YSc2N (R-3m) / HSE06 / stiffness matrix element C13: 25.17 GPa / stiffness matrix element C33: 142.1 GPa / stiffness matrix element C44: 14.90 GPa / ν_VRH: 0.326 / aggregate compressional wave velocity V_P: 5.264 km s⁻¹ / shear sound speed (polycrystalline): 2.674 km s⁻¹
YPdAg4 (R3m) / MACE-MPA-0 (machine-learned potential) / Hill shear modulus: 33.28 GPa / isotropic Young's modulus in the Voigt–Reuss–Hill (VRH) scheme: 88.95 GPa / stiffness matrix element C11: 140.8 GPa / stiffness matrix element C12: 73.71 GPa / stiffness matrix element C13: 61.03 GPa / stiffness matrix element C33: 142.2 GPa
B3N2P (I-4m2) / LDA / cell volume per atom: 8 Å3/atom
La2Pd2Si (Immm) / GGA-PBEsol (remark: without LO-TO splitting) / highest Γ-point phonon frequency: 253 cm^-1
Ni2CuGa (P4/mmm) / r2SCAN+SOC / DOS near E_F (about ±0.2 eV): 0.312 states/eV per atom
MoRu3Al2 (P4/mmm) / SevenNet-l3i5 (machine-learned potential) (remark: without LO-TO splitting) / highest Γ-point phonon frequency: 342 cm^-1
TaNbIr4Al6 (I4/mmm) / HSE06 / calculated band-gap energy: 0.0 eV
K2Mg3GeP4 (C222) / PET-OMat-S (machine-learned potential) / ΔH_f: -0.5 eV per atom
R-diniobium pentoxide, -3% uniaxial strain along [001] / r²SCAN / direction-averaged optical dielectric constant: 5.104 / orientationally averaged refractive index in the long-wavelength limit: 2.259; vs measured: unstrained Nb2O5 (B, C2/c): refractive index = 2.64 (at 632.8 nm)
Cd2MnS3 (P63mc), +3% biaxial strain in the (11-20) plane / PBEsol+DMFT (remark: not the ground state) / maximum dynamically screened moment of a d shell in the paramagnetic state: 4.829 μB / max. d-shell μ_inst: 4.847 μB
RhCuAl2 (Fm-3m) / SCAN / ΔH_f: -0.8 eV per atom
Cs3TlCl4 (I4/mmm) / TASK / electron band mass: 0.87 m_e
B2 PdCu (Pm-3m) / r²SCAN / DOS near E_F (about ±0.4 eV): 1.086 states/eV per atom / Hill shear modulus: 52.36 GPa / isotropic Young's modulus in the Voigt–Reuss–Hill (VRH) scheme: 142.8 GPa / stiffness matrix element C11: 200.7 GPa / stiffness matrix element C12: 161.4 GPa / stiffness matrix element C44: 98.45 GPa
K2BaMo2O8 (R-3m), -1% uniaxial strain along [1-100] / r²SCAN / lowest zone-centre optic mode frequency (negative when imaginary): -27.73 cm^-1 / direction-averaged optical dielectric constant: 2.948 / orientationally averaged refractive index in the long-wavelength limit: 1.717
Zn2HfTiO6 (R3) / N12 / ΔH_f: -2.5 eV per atom
Sn2SSeTe2 (P3m1) / r2SCAN+rVV10 (remark: doubtful: it relaxed to a cell whose proportions differ from the given one's by over 8%; without LO-TO splitting) / highest Γ-point phonon frequency: 276 cm^-1
iron monoboride (Cmcm), +2.4% biaxial strain in the (001) plane / r²SCAN / lowest zone-centre optic mode frequency (negative when imaginary): 229.5 cm^-1
AuIrS2 (R-3m) / GGA-PBEsol (remark: without LO-TO splitting) / highest Γ-point phonon frequency: 462 cm^-1
C15 LaPt2 (Fd-3m) / vdW-DF3-opt1 / lowest zone-centre optic mode frequency (negative when imaginary): 52.61 cm^-1
dilithium peroxide (P42/mmc), on the lattice of AgO / HSE06 / calculated band-gap energy: 0.0 eV; vs measured: unstrained LiO (P63/mmc): optical gap = 3.0 eV (powder, 295 K, UV/Vis diffuse reflectance)
AgNO3 (R-3c), +4.5% shear strain between [0001] and [11-20] / GGA-PBEsol / elastic strain energy: 0.849 meV per atom / shear stress τ: 0.472 GPa
BeZn2STeSe (C2) / PET-MAD-S 1.6 (machine-learned potential) / cell volume per atom: 21 Å3/atom
Sc6In2O (Fm-3m) / MACE-MPA-0 (machine-learned potential) / aggregate compressional wave velocity V_P: 5.385 km s⁻¹ / shear sound speed (polycrystalline): 3.171 km s⁻¹ / elastic Debye temperature θ_D: 382.7 K
BaAl2Se2Te2 (Cccm) / PET-OMAD-S (machine-learned potential) / lowest zone-centre optic mode frequency (negative when imaginary): 26.02 cm^-1